Computed values

La2PtNiZn4 (Amm2); MS0; density of states within about 0.2 eV of the Fermi energy: 0.450 states/eV per atom
Ge (P43212); r²SCAN; average volume per atom: 20.9 Å³ per atom; vs expt.: volume 20.45 Å³/atom (diffraction)
InScY<sub>2</sub>N<sub>4</sub> (Pmmm, #47); LDA; orientationally averaged effective hole mass (harmonic average): 0.404 m₀
SnMnAgCuSe<sub>4</sub> (I-4, #82); PBEsol; formation energy: -0.24 eV atom⁻¹
Al<sub>2</sub>Nb (P6/mmm, #191); LDA; average volume per atom: 15.7 Å³ per atom
Mo<sub>3</sub>TaS<sub>4</sub>Se<sub>2</sub>Te<sub>2</sub> (P3m1, #156); r²SCAN+D3(BJ); density of states within about 0.4 eV of the Fermi energy: 0.318 states/eV per atom; G<sub>VRH</sub>: 31.85 GPa; Hill Young's modulus E<sub>H</sub>: 79.43 GPa; elastic stiffness c11: 170.9 GPa; elastic stiffness c12: 62.68 GPa; elastic stiffness c13: 10.07 GPa
CdBa<sub>2</sub>O<sub>3</sub> (C2/c, #15); LDA (remark: doubtful: it includes the strain energy of another functional's geometry); formation energy: -2.31 eV atom⁻¹
AuTa<sub>4</sub> (I4/m, #87), +2% biaxial strain in (110), no Poisson relaxation; HISS; density of states within about 0.2 eV of the Fermi energy: 0.672 states/eV per atom; E<sub>strain</sub>: 19.87 meV atom⁻¹; avg. in-plane stress (+ = tension): 8.520 GPa
PtTaSe<sub>3</sub>Te (Cm, #8); vdW-DF-cx; formation energy: -0.43 eV atom⁻¹
ZnLi<sub>3</sub> (I4/mmm, #139); HSE06; average volume per atom: 16.8 Å³ per atom
Pd<sub>2</sub>LaMgGe (I-4m2, #119); MS2; density of states within about 0.2 eV of the Fermi energy: 0.639 states/eV per atom
TlLiNa<sub>2</sub>I<sub>4</sub> (Cmmm, #65); r²SCAN; lowest zone-center optical phonon frequency (negative if imaginary): 33.73 cm⁻¹; average high-frequency dielectric constant: 3.891; n<sub>∞</sub> (orientational average): 1.973
GeBi<sub>4</sub>Te<sub>7</sub> (P-3m1, #164); LDA; computed band gap E<sub>g</sub>: 0.49 eV; vs expt.: band gap 0.22 eV (0 K, intrinsic conductivity against temperature)
Hg<sub>2</sub>SSe (Pmn2<sub>1</sub>, #31); PET-OMat-S (machine-learned potential); K<sub>0</sub>: 44 GPa
ZnSiO<sub>3</sub> (Amm2, #38); MN12-L; electron effective mass: 0.50 m₀
α-SnO (P4/nmm, #129), uniaxial strain ε = -1% along [110]; r²SCAN+D3(BJ) (remark: without LO-TO splitting); top zone-centre optical mode: 497 cm⁻¹
In<sub>3</sub>AgLa<sub>2</sub> (P3m1, #156), P = 6 GPa; PET-MAD-S 1.6 (machine-learned potential) (remark: without LO-TO splitting); top zone-centre optical mode: 178 cm⁻¹
NiRhZr<sub>6</sub> (Pm-3, #200), in the unit cell of Nb<sub>6</sub>RhNi; HSE06; density of states within about 0.2 eV of the Fermi energy: 0.738 states/eV per atom
Ti4AgSiN2 (P-6m2); r²SCAN; density ρ: 5.726 g/cc; mean nearest-neighbor separation: 2.247 Å; lattice constant a: 2.988 Å; unit-cell edge length c: 13.33 Å; mean Ag-site bond distance (CN = 12): 2.948 Å
Mo<sub>8</sub>W (I4/mmm, #139), +3.6% (100) biaxial strain; r²SCAN; lowest zone-center optical phonon frequency (negative if imaginary): 109.2 cm⁻¹
TaHfTiGe<sub>6</sub> (P2, #3); r²SCAN; average volume per atom: 16.4 Å³ per atom
ZnPdLa<sub>2</sub>As<sub>2</sub>O<sub>2</sub> (P-4m2, #115); MACE-MPA-0 (machine-learned potential); K<sub>0</sub>: 85 GPa
Ca<sub>2</sub>RbO<sub>6</sub>At (R-3, #148); PET-MAD-S 1.6 (machine-learned potential); elastic stiffness c44: 26.25 GPa; isotropic Poisson ratio (VRH): 0.293; isotropic aggregate V<sub>P</sub>: 4.535 km s⁻¹; v<sub>t</sub> (polycrystal): 2.455 km s⁻¹; elastic Debye temperature θ<sub>D</sub>: 317.2 K
BiBa<sub>4</sub>As<sub>3</sub>O<sub>10</sub> (P1, #1); HSE06; computed band gap E<sub>g</sub>: 3.45 eV
GaMo<sub>2</sub>TiC<sub>2</sub> (P6<sub>3</sub>/mmc, #194), in the unit cell of TiMo<sub>2</sub>AlC<sub>2</sub>; PBEsol; computed band gap E<sub>g</sub>: 0.00 eV
Ca2RhPdGa (Imm2); MACE-MPA-0 (machine-learned potential); average volume per atom: 21.5 Å³ per atom
Al3BNP3 (Cm), at 6 GPa; DD-r²SCANH; computed direct gap E<sub>g</sub>,dir: 1.161 eV
Cs2KMoBrF5 (I4mm), +1.5% biaxial strain in the (001) plane; CHGNet 0.3.0+D3(BJ) (machine-learned potential) (remark: without LO-TO splitting); top zone-centre optical mode: 472 cm⁻¹
RbK4AuAs2 (R-3m), on the lattice of RbK4AuSb2; r²SCAN+D3(BJ); computed direct gap E<sub>g</sub>,dir: 0.826 eV
Cu<sub>2</sub>PtNiSr<sub>4</sub>P<sub>4</sub> (Imm2, #44), +1% (001) biaxial strain; MACE-MPA-0 (machine-learned potential); lowest zone-center optical phonon frequency (negative if imaginary): 65.32 cm⁻¹
CV<sub>2</sub> (P-3m1, #164), uniaxial strain ε = +1% along [0001]; HSE06; lowest zone-center optical phonon frequency (negative if imaginary): 203.4 cm⁻¹
AlTi<sub>2</sub>C (R-3m, #166), -1% (11-20) biaxial strain; r²SCAN; lowest zone-center optical phonon frequency (negative if imaginary): 188.0 cm⁻¹